Calculated properties

crystal & space group & case & method & remark & result & lab value \\
\hline
CaRuO3 & Cmcm & - & r2SCAN & - & V/N 11.1 A^3/atom & CaRuO3 (Pnma): volume 11.29 Å³/atom (diffraction) \\
Ag1 Br2 Rb1 & P4/nmm, tetragonal & lattice fixed to that of CsAgBr$_2$ & PBEsol & - & calculated energy gap 1.49 eV & - \\
KScC2O6 & R-3 & - & SevenNet-0 (machine-learned potential) & - & bulk modulus K 42 GPa & - \\
Ga1 In1 O8 Sb2 & P$\bar{1}$, triclinic & - & PBEsol & - & V/N 11.6 A^3/atom & - \\
hexagonal ZnTe & P6$_3$mc, hexagonal & -1.5% [11$\bar{2}$0] uniaxial strain & PBEsol & - & wavenumber of the lowest-lying optical phonon at the Brillouin zone centre (negative if imaginary) 39.93 cm-1; directionally averaged lattice thermal conductivity κ$_L$ at 300 K 17.51 W m-1 K-1; κ$_L$ (⊥ c, 300 K) 17.39 W m-1 K-1; lattice thermal conductivity κ$_L$ along c at 300 K 17.77 W m-1 K-1; κ$_l$,avg (300 K, no isotope scattering) 18.19 W m-1 K-1 & unstrained ZnTe (F-43m): thermal conductivity 18 W/(m K) (300 K), thermal conductivity 0.18 W/(cm K) (300 K, lattice part) \\
cubic GaN & - & (110)-plane biaxial strain: +3%, cell clamped out of plane & r2SCAN & - & energy difference ΔE with respect to the unstrained lattice 28.71 meV per atom; avg. in-plane stress (+ = tension) 12.69 GPa & - \\
ScPtGa & P-6m2 & - & r2SCAN & - & a-axis lattice constant 4.343 angstrom; c 3.186 angstrom; density ρ 9.883 g cm⁻³; average nearest-neighbour interatomic distance 2.662 angstrom & - \\
RhCuAl2 & Fm-3m & - & vdW-DF3-opt2 & - & formation energy -0.62 eV per atom & - \\
Cd2 Hg2 Se3 Te1 & R3m, rhombohedral & - & SOGGA & - & V/N 29.7 A^3/atom & - \\
HfIrCoAl & F-43m & - & PBEsol & - & wavenumber of the lowest-lying optical phonon at the Brillouin zone centre (negative if imaginary) 166.7 cm-1 & - \\
Ag1 Br3 Cl1 Cs1 Cu1 Tl1 & P1, triclinic & - & SOGGA & doubtful: it includes the strain energy of another functional's geometry & CsTlCu$_2$Br$_3$Cl–CsTlAg$_2$Br$_3$Cl mixing energy (P1 endmembers as reference) -5.483 meV per atom & - \\
Hf2 N2 Ta1 & R$\bar{3}$m, rhombohedral & - & OFR2 & - & density of electronic states g(E) within roughly 0.2 eV on either side of the Fermi level 0.349 states/eV per atom & - \\
Ba2 Cd2 O2 Se1 Te1 & P3m1, trigonal & lattice fixed to that of Ba$_2$Zn$_2$O$_2$SeTe & PBEsol & - & wavenumber of the lowest-lying optical phonon at the Brillouin zone centre (negative if imaginary) 45.88 cm-1 & - \\
S2 Se4 Ti1 Zr2 & C2/m, monoclinic & (010) in-plane biaxial strain of +1.5% & r2SCAN+D3(BJ) & - & energy difference ΔE with respect to the unstrained lattice 2.796 meV per atom; avg. in-plane stress (+ = tension) 1.235 GPa & - \\
ilmenite-type NaNbO$_3$ & R$\bar{3}$, rhombohedral & - & PBEsol & - & wavenumber of the lowest-lying optical phonon at the Brillouin zone centre (negative if imaginary) 158.5 cm-1; ε$_∞$ (isotropic average) 4.005; long-wavelength refractive index n$_∞$ averaged over polarisation directions 2.001; extraordinary minus ordinary refractive index -0.419 & - \\
As1 Ga2 In2 P2 Sb1 & Pm, monoclinic & at a pressure of 1 GPa & HSE06 & - & a-axis lattice constant 6.784 angstrom; lattice parameter b 4.149 angstrom; c 7.182 angstrom; density ρ 5.156 g cm⁻³; average nearest-neighbour interatomic distance 2.454 angstrom; shortest Ga nearest-neighbour distance 2.344 angstrom & - \\
Ga1 N2 Sb1 & R3m, rhombohedral & - & PBEsol & without LO-TO splitting & highest-frequency Γ mode without LO–TO splitting 648 cm-1 & - \\
Gd1 La2 Pb9 & P$\bar{3}$m1, trigonal & - & SevenNet-l3i5 (machine-learned potential) & - & V/N 30.4 A^3/atom & - \\
Ag1 Fe1 O4 & I$\bar{4}$, tetragonal & - & OFR2 & doubtful: it includes the strain energy of another functional's geometry & formation energy -0.58 eV per atom & - \\
Li2BaSe2 & I4/mmm & - & DD-r2SCANH & - & calculated minimum direct energy gap 3.080 eV & - \\
Mo1 Ta5 & P4/mmm, tetragonal & - & LDA & - & V/N 16.9 A^3/atom & - \\
Br2 Cl4 Hf1 Rb2 & I4/m, tetragonal & - & PBEsol & without LO-TO splitting & highest-frequency Γ mode without LO–TO splitting 308 cm-1 & - \\
Au3 B2 Ba1 & P6/mmm, hexagonal & - & TM & - & density of electronic states g(E) within roughly 0.2 eV on either side of the Fermi level 0.384 states/eV per atom & - \\
Cr3 Rh1 & Pm$\bar{3}$m, cubic & - & HSE06 & - & wavenumber of the lowest-lying optical phonon at the Brillouin zone centre (negative if imaginary) 172.6 cm-1 & - \\
HfTiTe4 & I-4m2 & - & TPSS & doubtful: it includes the strain energy of another functional's geometry & formation energy -0.56 eV per atom & - \\
NiSn4 & I4/mmm & +2.4% biaxial strain in the (001) plane, other dimensions held & PBEsol & - & wavenumber of the lowest-lying optical phonon at the Brillouin zone centre (negative if imaginary) 18.73 cm-1 & - \\
Al2 Ni1 Ru1 & I$\bar{4}$m2, tetragonal & - & r2SCAN & - & density ρ 6.910 g cm⁻³; average nearest-neighbour interatomic distance 2.494 angstrom; a-axis lattice constant 3.527 angstrom; c 8.255 angstrom; mean Ru-site bond distance (CN = 12) 2.641 angstrom & - \\
MoSi2-type Au$_2$Al & - & (110) in-plane biaxial strain of +2% & mBEEF & doubtful & energy difference ΔE with respect to the unstrained lattice 7.565 meV per atom & - \\
PdCoO$_2$ delafossite & - & - & PBEsol & - & density of electronic states g(E) within roughly 0.2 eV on either side of the Fermi level 0.163 states/eV per atom; Fermi velocity averaged over the Fermi surface 5.265 10⁵ m/s; direction-averaged Drude plasma frequency 3.567 eV; ħω_p,ab 4.362 eV; direction-averaged ρλ 22.59 10⁻¹⁶ Ω m²; resistivity–mean free path product in the basal plane 15.12 10⁻¹⁶ Ω m² & plasma energy 4.13 eV (in the basal plane, Drude-Lorentz fit to infrared conductivity) \\
Cu1 O1 Sc1 Te1 & P4/nmm, tetragonal & - & HSE06 & - & calculated minimum direct energy gap 1.958 eV & - \\
GeSn3Te3Se & Amm2 & - & PET-OMAD-S (machine-learned potential) & - & G$_H$ 19.42 GPa; isotropic Young's modulus in the Voigt–Reuss–Hill (VRH) scheme 50.11 GPa; isotropic Poisson ratio (VRH) 0.290; longitudinal wave velocity of the polycrystalline aggregate 3.205 km/s; v$_t$ (polycrystal) 1.744 km/s; Debye temperature from elastic constants 188.7 K & - \\
Al1 F5 Fe1 & Immm, orthorhombic & - & r2SCAN & - & max. atomic spin moment m$_s$ 3.532 Bohr magnetons & - \\